First-principles data

| crystal | symmetry | case | method | remark | result | expt. |
|---|---|---|---|---|---|---|
| CrNbO₄ | Cmmm | - | GGA-PBE | - | electronic density of states near the Fermi level (within about 0.2 eV) 0.141 states/eV per atom; degree of spin polarisation around EF 92.28 %; largest local magnetic moment (spin contribution) 2.951 μB | - |
| B2 PdAl | - | - | GGA-PBE | - | cell length a 3.076 Å; volumetric mass density 7.608 g/cm^3; average nearest-neighbor distance 2.664 Å; minimum first-shell distance around Al 2.664 Å; d_max from Al to its first coordination shell 2.664 Å | a = 3.036 Å (CsCl type, high-temperature form), density = 7.812 g/cm³ (cubic, phase stable above 1128 K, X-ray) |
| Ni₃Sn₄ | C2/m | [001] axis strained uniaxially by -1% | DFT-LDA | - | calculated band-gap energy 0.0 eV | unstrained Ni3Sn4 (C2/m): band gap = 0 eV (metallic, no gap) |
| PtNi₇Ge₇Si | Cm | (001)-plane biaxial strain: -1.6% | GGA-PBE | - | electronic density of states near the Fermi level (within about 0.4 eV) 0.294 states/eV per atom | - |
| wurtzite GaAs | - | - | GGA-PBE | - | mean atomic volume 24 Å^3/atom | GaAs (F-43m): volume = 22.59 Å³/atom (diffraction) |
| Sc₂Ge₂Te₅ | P3̄m1 | - | rev-vdW-DF2 | - | harmonic mean of the directional hole effective masses 0.764 m0 | - |
| MgSb2TiS6 | R3 | - | r2SCAN meta-GGA | doubtful: it includes the strain energy of another functional's geometry | formation energy from the elements -0.9 eV per atom | - |
| Ba₂FeNbO₆ | P4/mmm | - | DFT-LDA | not the ground state | electronic density of states near the Fermi level (within about 0.2 eV) 0.259 states/eV per atom; degree of spin polarisation around EF -42.44 %; largest local magnetic moment (spin contribution) 3.070 μB | - |
| BaFe₂SnO₆ | P4/mmm | - | GGA-PBEsol | - | volumetric mass density 6.855 g/cm^3; average nearest-neighbor distance 2.057 Å; cell length a 3.839 Å; unit-cell edge length c 7.624 Å; average Fe-site bond length (6 nearest neighbors) 1.916 Å | - |
| Zn₂SbI | P6̄m2 | at 0.5 gigapascals | rVV10 | - | D(EF) 0.362 states/eV per atom; Fermi-surface average of vF 6.283 10⁵ m/s | - |
| MoReSSe₃ | P3m1 | - | PBE+D3(BJ) | - | mean atomic volume 19 Å^3/atom | - |
| Sr4HgCdGe2 | R-3m | -2% biaxial strain in the (11-20) plane | GGA-PBEsol | - | mean atomic volume 28 Å^3/atom | - |
| CoCu | P6̄m2 | [112̄0] axis strained uniaxially by -0.8% | GGA-PBEsol | - | calculated band-gap energy 0.0 eV | - |
| SrAl₂HfO₆ | P4/mmm | at 2 gigapascals | LDA+SOC | - | calculated minimum direct band gap 2.724 eV | - |
| TaTiW2 | P2/m | - | SevenNet-0 (machine-learned potential) | - | formation energy from the elements -0.2 eV per atom | - |
| NaAgClBr | R3m | +0.75% biaxial strain in the (0001) plane | GGA-PBEsol | without LO-TO splitting | highest optical phonon frequency at Γ 165 cm-1 | - |
| KBiHf₂O₆ | Amm2 | (001)-plane biaxial strain: +0.8% | PET-OMAD-S (machine-learned potential) | - | elastic strain energy 1.601 meV/atom; average of the two in-plane principal stresses (tension taken as positive) 2.287 GPa | - |
| SnGe | P6₃mc | - | DFT-LDA | - | lowest Γ-point phonon frequency excluding acoustic modes (imaginary reported as negative) 33.84 cm-1 | - |
| BaCaTi2O6 | Imm2 | - | AM05 | - | average electron effective mass 0.91 m0 | - |
| B2 RuAl | - | [110] axis strained uniaxially by +2.4% | BLYP | - | mean atomic volume 14 Å^3/atom | unstrained RuAl (Pm-3m): volume = 13.39 Å³/atom (diffraction) |
| simple cubic Ge | - | - | PW91 | - | electronic density of states near the Fermi level (within about 0.4 eV) 0.487 states/eV per atom | - |
| Cr₂Se₂Te | R3m | using the V₂Se₂Te cell parameters | rev-vdW-DF2 | - | electronic density of states near the Fermi level (within about 0.2 eV) 0.308 states/eV per atom; degree of spin polarisation around EF 65.85 %; largest local magnetic moment (spin contribution) 2.974 μB | - |
| PbO | - | sheet, -0.5% biaxial strain in its plane | GGA-PBE | - | conduction band minimum below the vacuum level 2.0 eV | - |
| Zr2Al3C4 | P63/mmc | -1% uniaxial strain along [11-20] | GGA-PBE | - | unit-cell edge length c 22.33 Å; volumetric mass density 4.781 g/cm^3; average nearest-neighbor distance 2.111 Å; minimum first-shell distance around Al 1.930 Å; d_max from Al to its first coordination shell 2.059 Å; average lateral strain 0.218 % | Zr2Al3C4 (P63/mmc): c = 22.2 Å (film, X-ray diffraction); unstrained Zr2Al3C4 (P63mc): density = 4.73 g/cm³ (ceramic) |